Calculations on InGaSe2 (space group R3m, no. 160) with PBE+D3(BJ) yield a calculated E_g (direct) of 0.341 eV.

Calculations on Al2AsSb (space group P3m1, no. 156) with GW (G0W0@PBE) yield a calculated E_g (direct) of 1.257 eV.

With DFT (PBE), we obtain for a two-dimensional crystal of GeBi2SeTe3 a calculated E_g (direct) of 0.875 eV.

Calculations on Mg3Al2N4 (space group C2/c, no. 15) (uniaxial strain ε = +1.2% along [100]) with revTPSS yield a calculated E_g (direct) of 2.838 eV.

In experiments on unstrained AlN (adamantine, P63mc), the band gap is 6.2 eV (300 K). With HSE03, we obtain for wurtzite aluminium nitride (space group P63mc, no. 186) (+2% strain along [0001], no Poisson relaxation) a calculated E_g (direct) of 5.194 eV.

Calculations on silicon diphosphate (SiP2O7) (space group P63/m, no. 176) ((0001) in-plane biaxial strain of +3%, no out-of-plane cell relaxation) with DFT (PBEsol) yield a calculated E_g (direct) of 5.595 eV.

With optB86b-vdW, we obtain for GeBi3SbTe7 (space group P3m1, no. 156) a calculated E_g (direct) of 0.322 eV.

With HSE06 hybrid DFT, we obtain for a two-dimensional crystal of SnCdSSe (remark: doubtful) a calculated E_g (direct) of 0.886 eV.

Calculations on a two-dimensional crystal of PTeSbSe2 (at the lattice parameters of PTeAsSe2) with rev-vdW-DF2 yield a calculated E_g (direct) of 0.456 eV.

Calculations on Na2SO (space group P31m, no. 157) ((0001) in-plane biaxial strain of +2%, no out-of-plane cell relaxation) with DFT (PBE) yield a calculated E_g (direct) of 1.569 eV.

With PBE0, we obtain for Cs2CuInCl6 (space group P-3m1) a calculated E_g (direct) of 3.720 eV.

With HSE06@PBE, we obtain for YInAlGaO6 (space group R3, no. 146) (under biaxial strain of +0.5% in the (0001) plane) a calculated E_g (direct) of 4.451 eV.

Calculations on vacancy-ordered double perovskite cesium titanium(IV) chloride (under 2 GPa pressure) with HSE06 hybrid DFT yield a calculated E_g (direct) of 3.586 eV.

Calculations on ScCu3Al2O6 (space group C2/m, no. 12) with HSE03 yield a calculated E_g (direct) of 3.359 eV.

With GLLB-SC, we obtain for HfNbNO3 (space group P21, no. 4) ((001) in-plane biaxial strain of -1.5%, no out-of-plane cell relaxation) a calculated E_g (direct) of 4.533 eV.

With HSEsol, we obtain for Ge2SbBiTe5 (space group P3m1, no. 156) (remark: doubtful: the gap is so narrow that the bands may be crossed or inverted) a calculated E_g (direct) of 0.107 eV.

With PW91, we obtain for NaBiSe2 (space group R-3m) (on the lattice of AgBiSe2) a calculated E_g (direct) of 0.958 eV.

Calculations on B6P (space group R-3m) (+2% biaxial strain in the (10-10) plane, other dimensions held) with revPBE yield a calculated E_g (direct) of 2.504 eV.

Calculations on barium metasilicate (BaSiO3) (space group Amm2, no. 38) (under biaxial strain of -2% in the (001) plane) with DFT (PBEsol) yield a calculated E_g (direct) of 3.654 eV.

In experiments on unstrained Se (P3221), the smallest direct gap is 1.95 eV (at an unstated temperature). With HSE06 hybrid DFT, we obtain for elemental selenium (Se) (space group P3121, no. 152) (under biaxial strain of -2% in the (0001) plane) a calculated E_g (direct) of 0.912 eV.

With optB88-vdW, we obtain for YSc2InN4 (space group I4/mmm, no. 139) a calculated E_g (direct) of 0.688 eV.

With DFT-LDA, we obtain for Ca2SbPO6 (space group Fm-3m, no. 225) (under 4 GPa pressure) a calculated E_g (direct) of 3.179 eV.

Experiment gives GaP0.2As0.8 (alloy, F-43m) a band gap of 1.67 eV (polycrystal, 1e+17 carriers per cm³, 300 K, direct, electroreflectance). Calculations on Ga5PAs4 (space group Cm) with TPSS yield a calculated E_g (direct) of 0.690 eV.

Calculations on BaInO2I (space group Cmcm, no. 63) with r2SCAN+D3(BJ) yield a calculated E_g (direct) of 2.929 eV.